Formula	Symmetry	Case	Functional	Cell volume per atom [A^3/atom]	experiment
SrCaZnAs₂	Cmc2₁, no. 36	biaxial ε_∥ = +0.8%, (100) plane	HSE06	25.6	-
Zr₄CoAg	P4/mmm, no. 123	-	r2SCAN+rVV10	19.8	-
RuGa₂	Fddd, no. 70	under an applied pressure of 4.5 GPa	PET-OMat-S (machine-learned potential)	14.1	-
ZrSSe	Pnma, no. 62	-	LDA	20.4	-
Ta₇Pt	I4/mmm, no. 139	-	MACE-MPA-0 (machine-learned potential)	17.8	-
ordered Hg₀.₂₅Zn₀.₇₅S	Cm, no. 8	-	r²SCAN	21.1	-
Sn₅Si₂C	P3m1, no. 156	under an applied pressure of 8 GPa	r2SCAN+SOC	23.5	-
MnGaAl₂	I4/mmm, no. 139	-	LDA	13.3	-
Ga₄N₃Sb	Pm, no. 6	-	PBEsol	15.8	-
As₄SO₃	P1, no. 1	-	r2SCAN+D3(BJ)	18.7	-
Au3In	P4/mmm	-	HSE06	18.9	Au3In (Pmmn): volume 17.98 Å³/atom (diffraction)
CdBe₂S₂Se	Imm2, no. 44	[100] axis strained uniaxially by +1.6%	PET-OMAD-S (machine-learned potential)	18.1	-